LDA run on Mo2SeTe3 (P-3m1), P-3m1 order with 20% unlike pairs finished: elastic modulus C44 = 20.09 GPa, ν (Hill average) = 0.208
SevenNet-0+D3(BJ) (machine-learned potential) run on TiZrS2Se2 (P3m1, no. 156) finished: elastic modulus C44 = 9.61 GPa, ν (Hill average) = 0.308
PET-MAD-S 1.6 (machine-learned potential) run on InRuZrMg (P4mm, no. 99) finished: elastic modulus C44 = 59.34 GPa, ν (Hill average) = 0.264, isotropic aggregate V_P = 4.480 km s⁻¹, S-wave velocity of the polycrystalline material = 2.536 km s⁻¹, θ_D^el = 313.8 K
GGA-PBE run on In3PAs2 (I-4m2) finished: elastic modulus C44 = 35.28 GPa, ν (Hill average) = 0.279, theoretical Vickers hardness (H_v, empirical model) = 4.042 GPa, isotropic aggregate V_P = 4.143 km s⁻¹, S-wave velocity of the polycrystalline material = 2.293 km s⁻¹, θ_D^el = 248.8 K
PET-OMat-S (machine-learned potential) run on MnCdTe2 (P3m1, no. 156) (remark: not the ground state) finished: elastic modulus C44 = 9.87 GPa
GGA-PBE run on MnTe2 (Pa-3, no. 205) finished: elastic modulus C44 = 20.30 GPa, largest local magnetic moment (spin contribution) = 3.461 Bohr magnetons, ν (Hill average) = 0.277, isotropic aggregate V_P = 3.396 km s⁻¹, S-wave velocity of the polycrystalline material = 1.885 km s⁻¹, θ_D^el = 214.1 K [measured: ordered moment = 5 μB (cubic, for Mn, 4.2 K)]
PET-OMat-S (machine-learned potential) run on Cd5HgSe5Te (P3m1) finished: elastic modulus C44 = 12.63 GPa
PBE+D3(BJ) run on Al4As3P (P-43m, no. 215) finished: elastic modulus C44 = 56.44 GPa, ν (Hill average) = 0.261, theoretical Vickers hardness (H_v, empirical model) = 6.530 GPa, isotropic aggregate V_P = 6.269 km s⁻¹, S-wave velocity of the polycrystalline material = 3.567 km s⁻¹, θ_D^el = 420.0 K
CHGNet 0.3.0 (machine-learned potential) run on Ni5Ca (P6/mmm, no. 191) finished: elastic modulus C44 = 58.57 GPa, ν (Hill average) = 0.316, isotropic aggregate V_P = 5.562 km s⁻¹, S-wave velocity of the polycrystalline material = 2.885 km s⁻¹, θ_D^el = 402.7 K
PET-OMat-S (machine-learned potential) run on Nb3Ta2P5 (P-6m2, no. 187) finished: elastic modulus C44 = 182.1 GPa, ν (Hill average) = 0.241, isotropic aggregate V_P = 6.529 km s⁻¹, S-wave velocity of the polycrystalline material = 3.813 km s⁻¹, θ_D^el = 498.6 K
LDA run on B1 ZrN finished: elastic modulus C44 = 124.2 GPa, ν (Hill average) = 0.257, isotropic aggregate V_P = 8.178 km s⁻¹, S-wave velocity of the polycrystalline material = 4.678 km s⁻¹, θ_D^el = 683.9 K [measured: C44 = 138 GPa (295 K, neutron scattering), Poisson's ratio = 0.25, Debye temperature = 515 K (B1, calorimetric, computed per mole of metal atoms only, low-temperature specific heat)]
MACE-MPA-0 (machine-learned potential) run on HfZrGe2O8 (I-4) finished: elastic modulus C44 = 72.73 GPa, ν (Hill average) = 0.312, isotropic aggregate V_P = 6.869 km s⁻¹, S-wave velocity of the polycrystalline material = 3.591 km s⁻¹, θ_D^el = 542.5 K
PET-OMAD-S (machine-learned potential) run on YScInN3 (P3m1) finished: elastic modulus C44 = 80.37 GPa, ν (Hill average) = 0.266, isotropic aggregate V_P = 6.943 km s⁻¹, S-wave velocity of the polycrystalline material = 3.921 km s⁻¹, θ_D^el = 557.5 K
PET-OMat-S (machine-learned potential) run on AlAuS2 (R3m, no. 160) finished: elastic modulus C44 = 2.86 GPa, ν (Hill average) = 0.398
EAM (force field) run on Pd3Ag5 (I4/mmm, no. 139) finished: elastic modulus C44 = 56.24 GPa
PET-OMat-S (machine-learned potential) run on NbCoAl10 (R-3) finished: elastic modulus C44 = 60.16 GPa
SevenNet-0 (machine-learned potential) run on HfGeN2 (P4/mmm, no. 123) finished: elastic modulus C44 = 36.81 GPa, ν (Hill average) = 0.365, isotropic aggregate V_P = 5.723 km s⁻¹, S-wave velocity of the polycrystalline material = 2.639 km s⁻¹, θ_D^el = 388.3 K
MACE-MPA-0 (machine-learned potential) run on Ag3In2Sn (P4/mmm) finished: elastic modulus C44 = 2.19 GPa, ν (Hill average) = 0.457, isotropic aggregate V_P = 2.655 km s⁻¹, S-wave velocity of the polycrystalline material = 0.751 km s⁻¹, θ_D^el = 91.38 K
MACE-MPA-0 (machine-learned potential) run on PbGe3Se3Te (P4/mmm) finished: elastic modulus C44 = 14.90 GPa, ν (Hill average) = 0.273, isotropic aggregate V_P = 3.716 km s⁻¹, S-wave velocity of the polycrystalline material = 2.077 km s⁻¹, θ_D^el = 232.3 K
rev-vdW-DF2 run on B2NP (P-6m2, no. 187) finished: elastic modulus C44 = 9.01 GPa, ν (Hill average) = 0.293
PET-OMat-S (machine-learned potential) run on CuPt2Co5 (P3m1, no. 156) finished: elastic modulus C44 = 63.11 GPa, ν (Hill average) = 0.303, isotropic aggregate V_P = 4.918 km s⁻¹, S-wave velocity of the polycrystalline material = 2.614 km s⁻¹, θ_D^el = 374.8 K
PET-MAD-S 1.6 (machine-learned potential) run on MoTiCN (R3m, no. 160) finished: elastic modulus C44 = 167.2 GPa, ν (Hill average) = 0.298, isotropic aggregate V_P = 7.985 km s⁻¹, S-wave velocity of the polycrystalline material = 4.280 km s⁻¹, θ_D^el = 660.2 K
PET-OMAD-S (machine-learned potential) run on SnTiS4 (I-4, no. 82) finished: elastic modulus C44 = 13.29 GPa
MACE-MPA-0 (machine-learned potential) run on NbHfSr2O6 (P4/mmm, no. 123) finished: elastic modulus C44 = 63.42 GPa